DFT results

Compound & Symmetry & experimental value & Functional & Remark & Result \\
\hline
BaY & P6$_3$/mmc, no. 194 & - & DFT-r2SCAN & - & resistivity times mean free path, ρλ (along c) 20.70 10⁻¹⁶ Ω m² \\
orthorhombic GeS & Pnma & volume = 20.48 Å³/atom (diffraction) & r²SCAN+rVV10 & - & volume 21.1 Å³ per atom \\
HRbSn & P2$_1$/m, no. 11 & - & DFT-r2SCAN & - & hole mass (harmonic mean over directions) 0.711 m_e \\
Se$_2$Te$_6$TiZr$_3$ & P2/m, no. 10 & - & r²SCAN+D3(BJ) & - & density of states within about 0.4 eV of the Fermi level 0.296 states/eV per atom \\
Au$_3$Ni & I4/mmm, no. 139 & - & DFT-r2SCAN & - & density of states within about 0.2 eV of the Fermi level 0.552 states/eV per atom; Drude plasma energy (mean over directions) 6.131 eV; Drude plasma energy (in the basal plane) 6.101 eV; Drude plasma energy (along c) 6.189 eV; resistivity times mean free path, ρλ (mean over directions) 9.252 10⁻¹⁶ Ω m²; resistivity times mean free path, ρλ (in the basal plane) 9.391 10⁻¹⁶ Ω m² \\
AgAu$_3$Zn$_4$ & R-3m, no. 166 & - & MS-B86bl & doubtful: it includes the strain energy of another functional's geometry & energy of formation -0.21 eV per atom \\
AlPSe$_3$ & C2/m, no. 12 & - & HSE06+D3(BJ) & - & energy of formation -0.42 eV per atom \\
CaCo$_2$O$_6$ & P-31m, no. 162 & - & DFT-HSE06 & - & volume 11.2 Å³ per atom \\